We ran r2SCAN meta-GGA on WZn3PrN5 in P213 and found that its enthalpy of formation is -0.56 eV/atom.
We ran r2SCAN meta-GGA on GaBN2 in Pna21 and found that its mean atomic volume is 8.3 Å3/atom.
When Mn7SrO8 in P3m1 is calculated with r2SCAN+U, the shear modulus is 22 GPa and the tensile modulus is 62 GPa.
When Ga3N2 in Cmc21 is calculated with r2SCAN meta-GGA, the mean atomic volume is 12.8 Å3/atom.
When GaCu5O4 in P21/m is calculated with r2SCAN meta-GGA, the theoretical density is 6.71 g/cm³, the formation energy ΔEcp relative to the most competing phases is 67 meV per atom, the crystal binding energy relative to isolated atoms is 4.21 eV/atom and the total DOS at the Fermi energy is 0.05 per eV per atom.
We ran r2SCAN meta-GGA on Na7VO6 in P213 and found that its theoretical density is 2.63 g/cm³, its formation energy ΔEcp relative to the most competing phases is 30 meV per atom and its crystal binding energy relative to isolated atoms is 3.98 eV/atom.
When an AlBe2CuFe2(101) slab in P4/mmm is calculated with r2SCAN meta-GGA, the surface energy per unit area is 2.07 J/m².
We ran r2SCAN meta-GGA on Ni3AlSn in Pnma and found that its theoretical density is 7.81 g/cm³, its formation energy ΔEcp relative to the most competing phases is 70 meV per atom, its crystal binding energy relative to isolated atoms is 4.49 eV/atom and its total DOS at the Fermi energy is 0.50 per eV per atom.
When PdAs2 in Pa-3 is calculated with r2SCAN meta-GGA, the shear modulus is 65 GPa and the tensile modulus is 166 GPa.
When CoPd6AuSe4S4 in P-4 is calculated with DFT (PBEsol) (remark: the magnetic order is undecided), the max. atomic moment is 0.50 μB, the Js is 0.00 T, the absolute value of the spin polarization at EF is 0.00 % and the FM stabilisation energy against the most favourable competing order is -1 meV per magnetic atom.
When Mn2GeTaSe6 in Pnma is calculated with r2SCAN+rVV10, the max. atomic moment is 4.30 μB, the Js is 0.00 T, the absolute value of the spin polarization at EF is 0.00 % and the FM stabilisation energy against the most favourable competing order is -49 meV per magnetic atom.
As measured, Cr2GeC (211 MAX phase, P63/mmc) has a shear modulus of 80 GPa and a Young's modulus of 208 GPa. We ran r2SCAN meta-GGA on chromium germanium carbide MAX phase in P63/mmc (spin-restricted) and found that its shear modulus is 86.2 GPa and its tensile modulus is 229 GPa.
As measured, Al2B3O8H (Pnma) has a volume of 12.45 Å³/atom (293 K, diffraction). When Al2B3O8H in Fmm2 is calculated with r2SCAN meta-GGA, the mean atomic volume is 7.1 Å3/atom.
We ran DFT (PBEsol) on Ir3PaB2 in P6/mmm and found that its mean atomic volume is 13.3 Å3/atom.
When Mn6Ti4GeSi in P-3m1 is calculated with r2SCAN meta-GGA, the shear modulus is 98 GPa and the tensile modulus is 223 GPa.
When NbLuO3 in Pnma is calculated with r2SCAN meta-GGA, the mean atomic volume is 12.3 Å3/atom.